Computed values

[MACE-MPA-0 (machine-learned potential)] L21 MnNi2Sn: cell volume per atom = 14.0 Å³ per atom; vs expt.: volume 13.85 Å³/atom (diffraction)
[RPBE] Hf2ZrTiO8 (P1): cell volume per atom = 11.8 Å³ per atom